r²SCAN-L run on thallium bismuth telluride (TlBiTe₂) (space group R3̄m, No. 166) finished: a-axis length = 4.556 Å, lattice constant c = 24.050 Å [observed: a = 4.509, c = 23.13 Å (F5_1)]
optB86b-vdW run on CsCl-type iron monoaluminide finished: elastic stiffness c33 = 268 GPa, elastic stiffness c44 = 144 GPa, elastic stiffness c66 = 144 GPa
rVV10 run on Na3WO4Cl (space group P4/nmm) finished: a-axis length = 7.498 Å, lattice constant c = 5.321 Å [observed: a = 7.518, c = 5.36 Å (293 K, diffraction)]
HSE run on AgAsSe₂ (space group R3̄m, No. 166), with r2SCAN cell and atomic positions finished: calculated band gap = 0.38 eV [observed: AgAsSe2 (rocksalt (B1), Fm-3m): band gap 0.9 eV]
vdW-DF3-opt2 run on zincblende indium antimonide finished: elastic stiffness c33 = 56.4 GPa, elastic stiffness c44 = 25.6 GPa, elastic stiffness c66 = 25.6 GPa [observed: C44 30.2 GPa (single crystal, 300 K)]
optB88-vdW run on titanium beryllide (TiBe₁₂) (space group I4/mmm, No. 139) finished: a-axis length = 7.309 Å, lattice constant c = 4.132 Å [observed: a = 7.376, c = 4.2 Å (powder, 303 K, X-ray diffraction)]
r²SCAN0 run on α-cesium lead chloride finished: calculated band gap = 3.67 eV
r²SCAN+D4 run on Ga₄SnS₇ (space group Pc, No. 7) finished: calculated band gap = 2.77 eV [observed: band gap 3.1 eV (monoclinic)]
revPBE run on ZnAl2O4 spinel (space group Fd-3m) finished: atomic volume = 9.9 Å3/atom [observed: volume 9.46 Å³/atom (diffraction)]
vdW-DF-cx run on Gd(NO₃)(OH)₂ (space group P2₁, No. 4) finished: a-axis length = 6.300 Å, b-axis lattice constant = 3.708 Å, lattice constant c = 7.734 Å, ∠(a, c) = 96.23 °
r²SCAN+D4 run on NaNO2 (space group Imm2) (remark: without LO-TO splitting) finished: highest optical phonon frequency at Γ = 1369 1/cm [observed: highest zone-centre phonon 1327 cm⁻¹ (powder, Raman)]
r²SCAN+rVV10 run on barium zinc oxysulfide (BaZnOS) (space group Cmcm, No. 63) finished: a-axis length = 3.939 Å, b-axis lattice constant = 12.813 Å, lattice constant c = 6.090 Å [observed: a = 3.962, b = 12.854, c = 6.117 Å (240 K, diffraction, on the paper's own axes)]
r²SCAN0 run on Heusler Co2FeGe (space group Fm-3m) finished: atomic volume = 11.6 Å3/atom
GGA-PBEsol run on BiTaO4 (space group Pnna) finished: heat of formation = -2.28 eV atom⁻¹
rev-vdW-DF2 run on L12 FeNi₃ (space group Pm3̄m, No. 221) finished: shear modulus of a randomly oriented polycrystal = 99.7 GPa, tensile modulus (isotropic) = 258 GPa, aggregate Poisson's ratio = 0.292, elastic stiffness c11 = 292 GPa, elastic stiffness c12 = 164 GPa, elastic stiffness c13 = 164 GPa [observed: C11 246 GPa (298 K), C12 148 GPa (298 K)]
PBE+D3 run on hexagonal vanadium diboride finished: shear modulus of a randomly oriented polycrystal = 264 GPa, tensile modulus (isotropic) = 613 GPa, aggregate Poisson's ratio = 0.162, elastic stiffness c11 = 725 GPa, elastic stiffness c12 = 123 GPa, elastic stiffness c13 = 134 GPa [observed: Young's modulus 510 GPa]
rev-vdW-DF2 run on HgCl (space group I4/mmm) finished: heat of formation = -0.64 eV atom⁻¹ [observed: formation enthalpy -264.9 kJ/mol for Hg2Cl2 (calomel, 298.15 K)]
revPBE+D3 run on α-manganese sulfide (remark: D3 may have made this false) finished: heat of formation = -0.92 eV atom⁻¹ [observed: formation enthalpy -204.2 kJ/mol (298 K)]
MS2 run on half-Heusler YNiSb finished: calculated band gap = 0.33 eV
r²SCAN+rVV10 run on CsLu₇Se₁₁ (space group Cmce, No. 64) finished: heat of formation = -2.08 eV atom⁻¹
r²SCAN+D3 run on titanium dibromide (TiBr₂) (space group P3̄m1, No. 164) finished: a-axis length = 3.789 Å, lattice constant c = 6.271 Å [observed: a = 3.629, c = 6.492 Å (CdI2 type)]
SCAN run on Na2In2SiS6 (space group Cc) finished: atomic volume = 24.9 Å3/atom [observed: volume 24.43 Å³/atom (293 K, diffraction)]
RPBE run on hexagonal Pd₂Ge finished: net magnetization = 0.00 μB/atom
PBE+D3 run on zincblende zinc sulfide (space group F4̄3m, No. 216) finished: shear modulus of a randomly oriented polycrystal = 33.3 GPa, tensile modulus (isotropic) = 87.2 GPa, aggregate Poisson's ratio = 0.310, elastic stiffness c11 = 103 GPa, elastic stiffness c12 = 63.3 GPa, elastic stiffness c13 = 63.3 GPa [observed: shear modulus 33 GPa (cubic, 293 K, polycrystal average from single-crystal data), Young's modulus 74 GPa (polycrystal, CVD, treated at high temperature and pressure), Poisson's ratio 0.31 (sphalerite), C11 104 GPa (cubic, single crystal), C12 65 GPa (sphalerite, single crystal, 298 K)]